| Formula | Symmetry | System | Method | Remark | Result | experiment |
|---|---|---|---|---|---|---|
| rutile MgF2 | P42/mnm | initial symmetry Pnnm | PBE0 | - | calculated band gap 9.86 eV | band gap = 12.0 eV |
| HfNbMo2 | P2/m | - | PET-MAD-S 1.6 (machine-learned potential) | - | bulk modulus 152 GPa | - |
| B1 NaI | - | at p = 1 GPa | PBE+D3(BJ) | - | volume 31.2 Å³/atom | NaI (Fm-3m) at ambient pressure: volume = 33.90 Å³/atom (diffraction) |
| RbYCdN2 | P222 | +2.4% biaxial strain in the (100) plane | PBE0@PBE | - | calculated band gap 1.65 eV | - |
| SrCa2Cu3O6 | Cmmm | - | r²SCAN | doubtful: it includes the strain energy of another functional's geometry | formation energy -1.96 eV/atom | - |
| ScInAl2O6 | R3 | ε_biax = +1% in the (11-20) plane | RPBE | - | energy relative to the unstrained cell 1.860 meV/atom; mean in-plane stress, positive in tension 2.807 GPa | - |
| W2NbCN2 | P3m1 | - | PW91 | - | calculated band gap 0.00 eV | - |
| SrTiO3 | P63/mmc | - | GGA-PBEsol | - | formation energy -3.21 eV/atom | SrTiO3 (Pm-3m): formation enthalpy = -1672.4 kJ/mol (298 K) |